DFT results

| formula | space group | theory | computed VBM–CBM gap [eV] | observed |
|---|---|---|---|---|
| cubic ZrOS | P2<sub>1</sub>3 | hybrid DFT (HSE06) | 3.54 | - |
| orthorhombic MgSiN2 | Pna21 | evGW0 | 6.48 | band gap 5.6 eV (wurtzite-type superstructure, orthorhombic, powder, X-ray absorption and emission spectroscopy) |
| tetragonal MgAs<sub>4</sub> | P4<sub>1</sub>2<sub>1</sub>2 | r2SCAN+rVV10 | 1.10 | - |
| β-K2CO3 | C2/c | DFT (r2SCAN) | 4.61 | - |
| NaBaCeBiO6 | F-43m | hybrid DFT (HSE06) | 3.58 | - |
| bilayer Ruddlesden-Popper Sr<sub>3</sub>Mo<sub>2</sub>O<sub>7</sub> | - | DFT (PBE) | 0.00 | - |
| trigonal KMgInSb<sub>2</sub> | P3m1 | r2SCAN+rVV10 | 0.00 | - |
| trigonal Li<sub>3</sub>LaP<sub>2</sub> | P-3m1 | DFT (r2SCAN) | 0.88 | - |
| rhombohedral CuFe<sub>3</sub>O<sub>6</sub> | R3 | r2SCAN+U | 0.88 | - |
| cubic Ba<sub>2</sub>AgP | Fm-3m | HSEsol | 0.56 | - |
| rhombohedral NaBiS<sub>2</sub> | R-3m | DFT (r2SCAN) | 1.82 | NaBiS2 (alloy, Fm-3m): band gap 1.4 eV (nanostructure, optical absorption) |
| diaspore (AlO(OH)) | Pnma | hybrid DFT (HSE06) | 7.68 | - |